First-principles data

Au2 Mg1 O4 Pt1 in P2/m, monoclinic by DFT-r2SCAN -> volume per atom 12.8 A^3/atom
NixRh1−xAl (x = 0.733) in Pm-3m, cubic, configurationally random alloy by DFT-r2SCAN -> volume per atom 12.2 A^3/atom
PbTe1−xSx (x = 0.114) in Fm-3m, cubic, configurationally random alloy by r²SCAN+rVV10 -> volume per atom 33.3 A^3/atom
Ce1 I4 Sr1 in C2/c, monoclinic by DFT-r2SCAN -> volume per atom 40.1 A^3/atom [experiment: volume = 38.24 Å³/atom (diffraction)]
Nb3Si0.5B1.5 in P4/mbm, random alloy by DFT-r2SCAN -> volume per atom 13.5 A^3/atom
La4 O22 Si4 V5 in P-1, triclinic by r²SCAN+U -> volume per atom 11.9 A^3/atom
silver indium ditelluride (AgInTe2) in I-42d, tetragonal by r²SCAN+rVV10 -> volume per atom 33.4 A^3/atom [experiment: volume = 33.02 Å³/atom (diffraction)]
Sn0.881S0.119O2 in P42/mnm, random alloy by DFT-r2SCAN -> volume per atom 12.2 A^3/atom
As2 O4 Sr1 in C2/m, monoclinic by r²SCAN+rVV10 -> volume per atom 17.0 A^3/atom
HgxRu1−xS (x = 0.733) in F-43m, cubic, configurationally random alloy by r²SCAN+rVV10 (remark: The cell didn't keep the structure that is given, since its atoms moved up to 1.1 Å from their sites, so its values are those of a distorted form) -> volume per atom 22.5 A^3/atom
Ba3GeO5 in P4/ncc by DFT-r2SCAN -> volume per atom 17.5 A^3/atom
AgCuHgSiS4 in I-4 by DFT-r2SCAN -> volume per atom 20.7 A^3/atom
Ca2CoSi in Fmm2 by r²SCAN+rVV10 -> volume per atom 25.8 A^3/atom
YVxAl1−xO3 (x = 0.75) in Pnma, orthorhombic, configurationally random alloy by r²SCAN+U -> volume per atom 11.0 A^3/atom
SbP5 in Cm by r²SCAN+rVV10 -> volume per atom 23.3 A^3/atom
PbxAg1−xSe (x = 0.633) in Fm-3m, cubic, configurationally random alloy by r²SCAN+rVV10 -> volume per atom 25.4 A^3/atom
Al0.633Ru0.367P in F-43m, random alloy by DFT-r2SCAN -> volume per atom 19.5 A^3/atom
Br4 Mn1 Sn1 in C2/m, monoclinic by r²SCAN+U+rVV10 -> volume per atom 30.5 A^3/atom
bismuth iridate (Bi2Ir2O7) in Fd-3m, cubic by DFT-r2SCAN -> volume per atom 12.5 A^3/atom
Cl6 Cr1 Ir1 in C2, monoclinic by r²SCAN+U+rVV10 -> volume per atom 22.1 A^3/atom
Nb3 Se6 V1 in P6322, hexagonal by DFT-r2SCAN -> volume per atom 20.3 A^3/atom
SrScP in P4/nmm by r²SCAN+rVV10 -> volume per atom 28.4 A^3/atom
Al1 As3 In2 in I-4m2, tetragonal by r²SCAN+rVV10 -> volume per atom 26.2 A^3/atom
HfxZn1−xRh (x = 0.5) in Pm-3m, cubic, configurationally random alloy by DFT-r2SCAN -> volume per atom 15.2 A^3/atom